Computed values

compound; space group; case; functional; average volume per atom [A^3/atom]; experiment
L21-TiNi2Al; -; -; PET-OMat-S (machine-learned potential); 12.7; -
In2Ga4PSb5; P3m1; -; PET-MAD-S 1.6 (machine-learned potential); 29.5; -
Ni2Ge3Si; Aem2; -; MACE-MPA-0 (machine-learned potential); 14.8; -
AtBr2F; Cmc21; -; DFT (LDA); 26.8; -
C34H42N6NiS4; P-1; -; rev-vdW-DF2; 10.0; volume = 10.96 Å³/atom (296 K, diffraction)
HfZr3S6Se2; R-3m; -; DFT (r2SCAN); 24.3; -
CH4P2Te; P21212; pressure: 0.5 GPa; rVV10; 16.2; -
Zr2TiVS8; P-3m1; at 4 GPa; rev-vdW-DF2; 18.5; -
SrIrRhO6; P-31m; -; DFT (PBEsol); 13.6; -
bcc antimony; -; -; SevenNet-l3i5 (machine-learned potential); 27.4; Sb (R-3m): volume = 30.21 Å³/atom (299 K, diffraction)
C23H11F5Te2S2; P-1; -; HSE06+D3(BJ); 12.4; -
Tl3WO3F3; R3; pressure: 2 GPa; SevenNet-0 (machine-learned potential); 18.4; -
Pb4Si7C; P3m1; -; DFT (PBEsol); 24.3; -
1T-titanium diselenide; -; -; rev-vdW-DF2; 21.5; volume = 21.80 Å³/atom (diffraction)
MgCd2HgS4; I-42m; [100] axis strained uniaxially by +0.8%; DFT (LDA); 23.7; -
LuFeSi; I4/mmm; -; PET-OMat-S (machine-learned potential); 16.9; -